Calculated properties

DFT-r2SCAN run on Sm-Hg-Ga compound SmHg₂Ga₂ (space group #139) (remark: 4f moments left out) finished: magnetic moment = 0.0 μB/atom
DFT-r2SCAN run on Hf-Re-Cu compound Hf₂ReCu (space group #225) finished: magnetic moment = 0.0 μB/atom
DFT-PBE run on half-Heusler TaCoSn finished: magnetic moment = 0.0 μB/atom
DFT-r2SCAN run on iron cobalt silicide (FeCoSi) (space group #156) finished: magnetic moment = 1.0 μB/atom
r2SCAN+rVV10 run on CsSn₂BrCl₄ (space group #140) finished: magnetic moment = 0.0 μB/atom
DFT-r2SCAN run on europium palladium antimonide (EuPd₂Sb) (space group #225) finished: magnetic moment = 0.0 μB/atom
DFT-PBE run on lanthanum copper oxide (LaCu₂O₄) (space group #15) finished: magnetic moment = 0.0 μB/atom
DFT-r2SCAN run on thallium copper vanadium sulfide (TlCu₂VS₄) (space group #111) finished: magnetic moment = 0.0 μB/atom
DFT-PBE run on ScNbGa (space group P4/nmm) finished: magnetic moment = 0.0 μB/atom
r2SCAN+rVV10 run on NaGdGeO4 (space group Pnma) (remark: the magnetic order is undecided) finished: magnetic moment = 0.0 μB/atom [measured: saturation moment per atom 1.01 μB (polycrystal, in a saturating field, 0.4 K, saturation magnetisation in fields up to 7 T)]
DFT-r2SCAN run on ZrIrBe (space group P-62m) finished: magnetic moment = 0.0 μB/atom
DFT-PBE run on NiAsP (space group Pmn21) finished: magnetic moment = 0.0 μB/atom
DFT-r2SCAN run on lithium cobalt oxide (Li₅CoO₄) (space group #59) finished: magnetic moment = 0.0 μB/atom
DFT-PBE run on Rb4Th3O8 (space group R-3m) finished: magnetic moment = 0.0 μB/atom
r2SCAN+rVV10 run on FeCl2F (space group Immm) finished: magnetic moment = 0.0 μB/atom
DFT-r2SCAN run on AgNbO₃ (silver niobium oxide) (space group #140) finished: magnetic moment = 0.0 μB/atom
r2SCAN+U run on sodium zirconium vanadium fluoride (NaZr₂VF₁₁) (space group #12) finished: magnetic moment = 0.0 μB/atom
DFT-r2SCAN run on titanium tungsten nickel boride (Ti₂W₄Ni₃B₆) (space group #71) finished: magnetic moment = 0.0 μB/atom
DFT-PBE run on AgInP₂Se₆ (space group #163) finished: magnetic moment = 0.0 μB/atom
r2SCAN+rVV10 run on rubidium calcium magnesium iodide (Rb₂CaMgI₆) (space group #225) finished: magnetic moment = 0.0 μB/atom
DFT-HSE06 run on yttrium hafnium oxide (Y₂HfO₅) (space group #63) finished: magnetic moment = 0.0 μB/atom
DFT-r2SCAN run on Ba2LaNiO5 (space group Ima2) finished: magnetic moment = 0.0 μB/atom
DFT-r2SCAN run on scandium rhodium germanide (Sc₄Rh₃Ge₄) (space group #12) finished: magnetic moment = 0.0 μB/atom
DFT-r2SCAN run on Cs3AgCoO4 (space group P1) finished: magnetic moment = 0.0 μB/atom